DFT results

LDA run on chalcopyrite CuAlSe2 finished: volume per atom = 21 Å^3/atom [measured: volume 21.54 Å³/atom (diffraction)]
GGA-PBEsol run on Mg-Au-Zn compound MgAuZn2 (space group P4/mmm, #123) finished: volume per atom = 16 Å^3/atom
BEEF-vdW run on MgMoO4 (magnesium molybdenum oxide) (space group P21/c, #14) finished: volume per atom = 27 Å^3/atom [measured: MgMoO4 (C2/m): volume 13.23 Å³/atom (293 K, diffraction)]
r²SCAN run on Ba2CrTaSO5 (space group I4mm, #107) (remark: not the ground state) finished: volume per atom = 15 Å^3/atom
optB86b-vdW run on Ru4GeSi3 (space group R3, #146), at 4 GPa finished: volume per atom = 13 Å^3/atom
r2SCAN+D4 run on CdAsS2Br (space group C2/m) finished: volume per atom = 24 Å^3/atom
Stillinger-Weber (force field) run on CdHgSe2 (cadmium mercury selenide) (space group P3m1, #156) finished: volume per atom = 28 Å^3/atom
r²SCAN run on CdHg3Se4 (cadmium mercury selenide) (space group I-42m, #121) finished: volume per atom = 29 Å^3/atom
GGA-PBEsol run on CdSnSiO5 (space group C2/c, #15), at 4 GPa finished: volume per atom = 12 Å^3/atom
AM05 run on InAlPSb (space group Pmm2), at 0.5 GPa finished: volume per atom = 27 Å^3/atom
r²SCAN run on Sr4ZnCdAs4 (strontium zinc cadmium arsenide) (space group Cm, #8) finished: volume per atom = 28 Å^3/atom
r2SCAN+D3(BJ)-ATM run on Zr2NbN (space group P63/mmc) finished: volume per atom = 17 Å^3/atom